DFT results

With PBEsol, we obtain for Bi4HfNbSi4Zr2 (I4mm, #107) a N(E) within ~0.4 eV of E_F of 0.387 states/eV per atom and an energy relative to the composition-weighted average of ZrNbSi2Bi2 and ZrHfSi2Bi2 in their P4mm forms of 1.763 meV per atom.
With rev-vdW-DF2, we obtain for ordered Ta3Te0.5S1.5 (Amm2, #38) a N(E) within ~0.4 eV of E_F of 0.560 states/eV per atom.
Calculations on substitutional indium on the aluminum site (site 6 of 10) in AgAl5 (P3m1, #156) (substitution level 1/40) with vdW-DF2 yield a N(E) within ~0.4 eV of E_F of 0.372 states/eV per atom.
Calculations on substitutional tungsten on the scandium site in AlPd5Sc2 (Pbam, #55) (substitution level 1/8) with HSE06 yield a N(E) within ~0.4 eV of E_F of 0.493 states/eV per atom.
Calculations on substitutional manganese on the titanium site in titanium diboride (P-3m1, #164) (substitution level 1/18) with LDA yield a N(E) within ~0.4 eV of E_F of 0.177 states/eV per atom, a spin polarisation in the vicinity of the Fermi level of 19.41 %, a total magnetic moment per cell of 2.929 Bohr magnetons and a max. atomic spin moment m_s of 2.709 Bohr magnetons.
Calculations on a neutral Pd-on-Mg antisite (8-fold site) in Mg3ZrPd4 (P4/mmm) (32-atom cell) with BEEF-vdW yield a N(E) within ~0.4 eV of E_F of 0.558 states/eV per atom.
With r2SCAN, we obtain for a neutral Au vacancy in Ca3Pd2Au (Cmmm) (24-atom cell) a N(E) within ~0.4 eV of E_F of 0.361 states/eV per atom.
With PBEsol, we obtain for WIrRh2 (Amm2) a N(E) within ~0.4 eV of E_F of 0.660 states/eV per atom.
With r2SCAN+rVV10, we obtain for dicobalt boride (I4/mcm, #140) a N(E) within ~0.4 eV of E_F of 0.647 states/eV per atom, a spin polarisation in the vicinity of the Fermi level of -59.91 % and a max. atomic spin moment m_s of 1.445 Bohr magnetons. Measurements on Co2B (I4/mcm) find an ordered moment of 0.764 μB (for Co, saturation magnetization).
With PBEsol, we obtain for Ta2RuCo3 (P63/mmc) a N(E) within ~0.4 eV of E_F of 1.195 states/eV per atom, a spin polarisation in the vicinity of the Fermi level of -5.27 % and a max. atomic spin moment m_s of 0.301 Bohr magnetons.
Calculations on Ag5Pt (P4/mmm, #123) with HSE12s yield a N(E) within ~0.4 eV of E_F of 0.277 states/eV per atom.
With MS-PBEl, we obtain for neutral hydrogen at an interstitial site in Hf4N2Zn (P21/m, #11) (supercell size: 28 atoms) a N(E) within ~0.4 eV of E_F of 0.304 states/eV per atom.